Simulation summary

We ran HSE06 hybrid DFT on rock-salt LiCl (Fm-3m) and found that its cell volume per atom is 17 Å³ per atom. Measurements on it find a volume of 17.00 Å³/atom (diffraction).

We ran r2SCAN meta-GGA on Al (Fm-3m) and found that its cell volume per atom is 16 Å³ per atom. Experiment gives it a volume of 16.60 Å³/atom (diffraction).

We ran HSE06+D3 on tetragonal TiAu₂ (I4/mmm) and found that its cell volume per atom is 16 Å³ per atom. As measured, TiAu2 (I4/mmm) has a volume of 16.74 Å³/atom (diffraction).

We ran rVV10 on Cu6Sn5 (C2/c) and found that its cell volume per atom is 19 Å³ per atom. Experiment gives it a volume of 17.78 Å³/atom (diffraction).

When vacancy-ordered double perovskite Cs₂TeBr₆ is calculated with HSE06 hybrid DFT, the cell volume per atom is 39 Å³ per atom. When it is measured, the volume is 35.71 Å³/atom (diffraction).

When shandite Co₃Sn₂S₂ is calculated with PBE+U, the cell volume per atom is 17 Å³ per atom. In the lab, it shows a volume of 15.54 Å³/atom (diffraction).

We ran r2SCAN meta-GGA on orthorhombic PtSi (Pnma) and found that its cell volume per atom is 15 Å³ per atom. In the lab, it shows a volume of 14.95 Å³/atom (diffraction).

We ran DFT (PBE) on karrooite (MgTi2O5) (Cmcm) and found that its cell volume per atom is 12 Å³ per atom. Measurements on it find a volume of 11.37 Å³/atom (diffraction).

When cubic Mg₂Si (Fm3̄m) is calculated with DFT (PBE), the cell volume per atom is 22 Å³ per atom. In experiments on it, the volume is 21.22 Å³/atom (diffraction).

When LiBH4 (Pnma) is calculated with rVV10, the cell volume per atom is 8 Å³ per atom.

When hexagonal BiTeCl (P6₃mc) is calculated with SCAN, the cell volume per atom is 34 Å³ per atom.

When rutile SnO₂ (P4₂/mnm) is calculated with AM05, the cell volume per atom is 12 Å³ per atom. Measurements on it find a volume of 11.92 Å³/atom (diffraction).